Simulation summary

ThRh2 (space group P63/mmc) was studied in optB88-vdW, where its volume per atom equals 19.3 Å3/atom. Experiment gives ThRh2 (P63/mmc) a volume of 18.09 Å³/atom (diffraction).

Within r2SCAN, AgMgAuSn (space group #216) (at 4.5 GPa) is found to have a volume per atom of 18.4 Å3/atom.

Within Stillinger-Weber (force field), wurtzite ZnS (space group P63mc) (+1.6% uniaxial strain along [11-20]) is found to have a volume per atom of 19.8 Å3/atom. As measured, unstrained ZnS (P63mc) has a volume of 19.81 Å³/atom (diffraction).

Within vdW-DF2, hexagonal trilithium phosphide is found to have a volume per atom of 15.5 Å3/atom. Experimentally, Li3P (P63/mmc) has a volume of 14.63 Å³/atom (167 K, diffraction).

cubic SrHfO3 (space group Pm-3m) was studied in PBE, where its volume per atom equals 14.2 Å3/atom.

ordered Ge0.5Si0.5N (space group #160) was studied in MACE-MPA-0+D3(BJ) (machine-learned potential), where its volume per atom equals 13.0 Å3/atom.

Within PET-MAD-S 1.6+D3(BJ) (machine-learned potential), Bi2Sb4Se2Te7 (space group #8) (under biaxial strain of -1.5% in the (100) plane) is found to have a volume per atom of 31.5 Å3/atom.

TiNb2N3 (space group #15) was studied in PBE, where its volume per atom equals 10.4 Å3/atom.